* Mn2Fe6O11 (space group P2): r2SCAN+rVV10 net magnetization 0.0 μB/atom
* SrIBr (space group P4/nmm): PBE0 computed bandgap 5.4 eV; vs experiment: SrIBr (Pnma): optical gap 5.7 eV (78 K)
* Fe2V4O13 (space group P-1): GGA-PBEsol atomic volume 19 A^3/atom; vs experiment: Fe2V4O13 (P21/c): volume 14.66 Å³/atom (diffraction)
* Lu5YO9 (space group Cm): r²SCAN computed minimum vertical gap between the valence and conduction bands 4.53 eV
* TiVS2 (space group P-3m1): GGA-PBE G 102 GPa, modulus of elasticity 238 GPa
* FeTaO4 (space group C2/m): r²SCAN net magnetization 0.0 μB/atom
* RbZn4Sb3 (space group R-3m): GGA-PBE atomic volume 28 A^3/atom
* CuPa2O6 (space group P21/c): r²SCAN (remark: the magnetic order is undecided) maximum on-site magnetic moment 0.66 μB, saturation magnetization 0.10 T, lowest energy among non-FM spin configurations, referenced to FM 0.0 meV per magnetic atom